Simulation summary

Formula  Space group  System  Theory  Remark  Result  observed
orthorhombic platinum monosilicide(010) surface  Pnma  3.6 Å slab  GGA-PBE  -  specific surface energy 1.08 J/m2  -
ordered Sn0.2Si0.8C  P3m1  Al substituting for Sn, 1 out of 4  GGA-PBE  doubtful  substitutional energy -2.32 eV  -
LiNbO3-type zinc tin trioxide  R3c  Cu substituting for Zn, 1 out of 8  PBEsol+U+D3  -  total spin magnetic moment of the cell 1 Bohr magnetons; max. atomic spin moment ms 0.596 Bohr magnetons  -
HfTaC2 (hafnium tantalum carbide)  P4/mmm  (110)-oriented surface, 9.0 Å slab  DFT-LDA  -  D(E) averaged from about 0.2 eV below to about 0.2 eV above EF 0.206 states/eV per atom  -
ordered InTe0.5Se0.5  R3m  nanosheet, 1L nanosheet  PBEsol+D3(BJ)  doubtful  ionisation energy 4.86 eV  -
ordered GaTe0.5Se0.5  -  neutral vacant Te site (site 3 of 3) in a sheet, periodic cell with 36 atoms  revPBE+D3(BJ)  doubtful  conduction band minimum below the vacuum level 4.01 eV  -
magnesium metagermanate ilmenite(0001) surface  -  13.9 Å slab  HSE06@PBE  -  computed bandgap energy 5.33 eV  bulk MgGeO3 (Pbca): optical gap = 5.68 eV (polycrystal, 295 K, diffuse reflectance)
Hf2TiVO8 (hafnium titanium vanadium oxide)  P2/m  neutral vacant O site (next to 2 Hf and 1 Ti), periodic cell with 24 atoms  GGA-PBEsol  -  D(E) averaged from about 0.4 eV below to about 0.4 eV above EF 0.336 states/eV per atom; spin polarization near EF 86.24 %; total spin magnetic moment of the cell 4 Bohr magnetons; max. atomic spin moment ms 1.214 Bohr magnetons  -
ordered Hf0.5Zr0.5N  P-6m2  neutral vacant N site, 36-atom host supercell, chemical potentials taken from the elemental phases  PET-OMAD-S (machine-learned potential)  -  energy of formation 3.35 eV  -
tetragonal hafnium(IV) oxide(100) surface  -  16.0 Å slab  SevenNet-l3i5+D3(BJ) (machine-learned potential)  -  specific surface energy 1.61 J/m2  -
MgCdZnO3 (magnesium cadmium zinc oxide)  P3m1  (11-20)-oriented surface, 5.0 Å slab  HSE06@PBE  -  computed bandgap energy 2.91 eV  -
Ta2NbSi6 (tantalum niobium silicide)  C222  Al substituting for Si (next to 3 Nb, 9 Si and 2 Ta), with 4.17% aluminum  GGA-PBEsol  -  D(E) averaged from about 0.4 eV below to about 0.4 eV above EF 0.308 states/eV per atom  -
InGaAl2N4  P2221  neutral Ga-on-Al antisite (site 2 of 2), 32-atom cell  GGA-PBE  -  average outward displacement of the defect's nearest neighbors 0.054 Å; maximum displacement of a host atom from its unrelaxed position 0.055 Å  -
ordered W0.5Mo0.5S2  Pmma  nanosheet, 3-layer-thick film  PBE+D3(BJ)  -  cleavage energy Ecl 0.56 J/m2  -
K2AgAs (potassium silver arsenide)  Cmcm  -  GGA-PBE  -  ΔHf -0.41 eV per atom  -
intermetallic CaMg2Bi2  P-3m1  neutral interstitial Bi, periodic cell with 30 atoms  GGA-PBEsol  -  computed HOMO-LUMO gap 0.000 eV  -
ordered Ga0.5Sc0.5N  R3m  -  GGA-PBEsol  -  ΔHf -1.09 eV per atom  -
hexagonal antiperovskite LiBa3N  -  -  SevenNet-0 (machine-learned potential)  -  atomic volume 41.3 Å³/atom  -
PbSn4Te5 (lead tin telluride)  I4/mmm  (110)-oriented surface, 9.7 Å slab  RPBE  -  specific surface energy 0.14 J/m2  -
Cd2Hg3ZnTe6 (cadmium mercury zinc telluride)  Cm  -  DFT-LDA  -  softest optical mode frequency at q = 0 (negative if unstable) 23.20 cm-1  -
pyrochlore Y2Mn2O7  -  neutral vacant Mn site, 44-atom host supercell, chemical potentials taken from the elemental phases  GGA-PBEsol  -  energy of formation 9.79 eV  -
intermetallic TaW(010) surface  Cmmm  13.7 Å slab  GGA-PBE  doubtful: it includes the strain energy of another functional's geometry  specific surface energy 2.77 J/m2  -
Ag2Cr3SeS5Te  P3  -  MACE-MPA-0 (machine-learned potential)  -  atomic volume 18.0 Å³/atom  -
spinel cadmium indium oxide  -  -  DFT-LDA  -  ΔHf -1.65 eV per atom  -